ordered V6MoSi0.5Ge0.5 [Fm-3, no. 202] | PBEsol | volume per atom: 13.3 Å³/atom
Sn3Cu8 [C2/m, no. 12], constrained to the Ag8Sn3 lattice | HSE06 | theoretical E_g: 0.00 eV
Y2GeBr2 [P-3m1, no. 164] | HSE06+D3(BJ) | theoretical E_g: 0.49 eV
NaZn4As3 [R-3m], +1.6% uniaxial strain along [11-20] | r²SCAN | volume per atom: 20.3 Å³/atom; vs experimental value: unstrained NaZn4As3 (R-3m): volume = 20.61 Å³/atom (200 K, diffraction)
Al12Pt3Co [P4/mmm, no. 123], (001) plane strained biaxially by -2.25% | r²SCAN | volume per atom: 14.0 Å³/atom
Pt7Co [Fm-3m, no. 225] | r²SCAN (remark: without LO-TO splitting) | highest-frequency Γ mode without LO–TO splitting: 206 1/cm
Co5Si [Cmmm], spins ferromagnetic | r²SCAN | net magnetization: 1.24 μB per atom
CoMo2 [I4/mcm, no. 140], ε_[110] = -0.75%, uniaxial | BEEF-vdW | D(E) averaged from about 0.2 eV below to about 0.2 eV above E_F: 1.129 states/eV per atom
InGeTe3 [R-3, no. 148] | PBEsol0 | theoretical E_g: 1.81 eV
Pt4Cd3Al [I4/mmm] | WC | D(E) averaged from about 0.2 eV below to about 0.2 eV above E_F: 0.225 states/eV per atom
CrAsSe [Pca21, no. 29], ferromagnetic alignment | M06-SX | max. atomic spin moment m_s: 3.295 μB
PbMoV2 [Ama2, no. 40] | SCAN (remark: doubtful: it includes the strain energy of another functional's geometry) | ΔH_f: 0.17 eV per atom
ordered YTa0.5Nb0.5Pb [P-4m2, no. 115] | MS1 | ΔH_f: -0.30 eV per atom
Co5MoWNb [Amm2, no. 38] | PET-OMat-S (machine-learned potential) | minimum optical phonon frequency ω_min at the Γ point (imaginary modes negative): 79.29 1/cm
LuYLa2O6 [Pm, no. 6] | r²SCAN (remark: doubtful: it includes the strain energy of another functional's geometry) | ΔH_f: -3.78 eV per atom
Sn2InNi9 [P4/mmm, no. 123] | PET-OMat-S (machine-learned potential) | Voigt–Reuss–Hill shear modulus: 71.37 GPa | VRH Young's modulus: 186.9 GPa | second-order elastic constant C11: 226.1 GPa | second-order elastic constant C12: 132.5 GPa | second-order elastic constant C13: 131.8 GPa | second-order elastic constant C33: 226.2 GPa
lithium niobate-type magnesium titanate, (0001) in-plane biaxial strain of +2%, no out-of-plane cell relaxation | PET-MAD-S 1.6 (machine-learned potential) | energy relative to the unstrained structure: 10.66 meV/atom | mean biaxial stress (tension positive): 7.939 GPa
NbFeNi [Pma2] | MACE-MPA-0 (machine-learned potential) (remark: without LO-TO splitting) | highest-frequency Γ mode without LO–TO splitting: 332 1/cm
diyttrium carbide [R-3m, no. 166] | vdW-DF-cx+U | volume per atom: 22.3 Å³/atom; vs experimental value: volume = 22.71 Å³/atom (diffraction)
manganese mononitride [I4/mmm, no. 139], (001) plane strained biaxially by -1% | PBEsol | lattice parameter a: 2.875 angstrom | c: 4.063 angstrom | D_calc: 6.819 g/cc | mean nearest-neighbour (NN) spacing: 2.032 angstrom | shortest N nearest-neighbour distance: 2.032 angstrom | d_max from N to its first coordination shell: 2.033 angstrom; vs experimental value: unstrained MnN (I4/mmm): a = 2.994, c = 4.175 Å (synchrotron powder X-ray diffraction)
Pd3CoMn2 [Cmmm, no. 65], constrained to the Mn2CoNi3 lattice | r²SCAN | D(E) averaged from about 0.2 eV below to about 0.2 eV above E_F: 0.552 states/eV per atom | spin polarisation near the Fermi level: -38.85 % | max. atomic spin moment m_s: 3.605 μB
Al2Sc3Lu3N [Fmm2, no. 42] | r²SCAN | ΔH_f: -0.70 eV per atom
corundum-type indium oxide [R-3c, no. 167], ε_[1-100] = -1.5%, uniaxial | HSE06 | lattice parameter a: 5.447 angstrom | c: 14.66 angstrom | D_calc: 7.269 g/cc | mean nearest-neighbour (NN) spacing: 2.120 angstrom | shortest In nearest-neighbour distance: 2.120 angstrom | d_max from In to its first coordination shell: 2.264 angstrom; vs experimental value: unstrained In2O3 (rhombohedral, R-3c): a = 5.478, c = 14.51 Å, density = 7.31 g/cm³ (calculated from the unit cell)
Al4Mn3 [I4/mmm, no. 139] | TASK | D(E) averaged from about 0.2 eV below to about 0.2 eV above E_F: 0.391 states/eV per atom | spin polarisation near the Fermi level: -44.04 % | max. atomic spin moment m_s: 3.616 μB